barium aluminum niobate [Fm-3m], -1.2% strain applied along the [111] axis | hybrid DFT (HSE06) | calculated smallest direct gap: 4.445 eV
Na2SiSeO6 [R3], under biaxial strain of +2.25% in the (11-20) plane | r2SCAN0 | calculated smallest direct gap: 6.508 eV | energy relative to the unstrained cell: 7.429 meV/atom | mean in-plane stress, positive in tension: 4.958 GPa
calcium sulfide [P6_3/mmc], ε = +1% along [11-20], all other strain components zero | rSCAN | calculated smallest direct gap: 3.325 eV [measured: unstrained CaS (NaCl structure, Fm-3m): smallest direct gap = 5.34 eV (2 K, at X)]
SnPS3 [R-3], -3% strain applied along the [11-20] axis | GW (G0W0 from PBE) (remark: doubtful: the cells may differ in a second way, such as a distortion that only some of them made, so their differences needn't come from the stated change) | calculated smallest direct gap: 2.381 eV
NaAg3SiSe4 [P-43m] | GW (G0W0 from HSE06) | calculated smallest direct gap: 2.150 eV
cadmium metaborate [Cccm] | DFT-PBEsol | calculated smallest direct gap: 3.096 eV
SiSe2 [P6322] | hybrid DFT (HSE06) | calculated smallest direct gap: 1.415 eV
1T-hafnium diselenide, 6 GPa | r2SCAN+rVV10 (remark: doubtful: the gap is so narrow that the bands may be crossed or inverted) | calculated smallest direct gap: 1.379 eV [measured: HfSe2 (1T, P-3m1) at ambient pressure: smallest direct gap = 2.02 eV (reflectivity)]
In3GaP2As2 [Amm2], +1.12% [100]/[010] shear strain | evGW@r2SCAN | calculated smallest direct gap: 0.859 eV
MgHgZn2Te4 [P3m1] | revTPSS | calculated smallest direct gap: 0.649 eV
LaGaSe2 [Pmn21] | DFT-PBEsol | calculated smallest direct gap: 1.532 eV
Mg6SSe5 [C2/m] | DFT-PBEsol | calculated smallest direct gap: 1.971 eV
boron monosulfide [Fmm2], using the BSe cell parameters | GLLB-SC | calculated smallest direct gap: 3.764 eV
cyanogen [Pbca], 1 GPa | HSE06+D3 | calculated smallest direct gap: 6.000 eV
Fr2NaGaCl5F [I4mm], +5.4% [110]/[001] shear strain | hybrid DFT (HSE06) | calculated smallest direct gap: 4.414 eV
CsRbLiInH6 [P3m1] | DD-r2SCANH | calculated smallest direct gap: 4.011 eV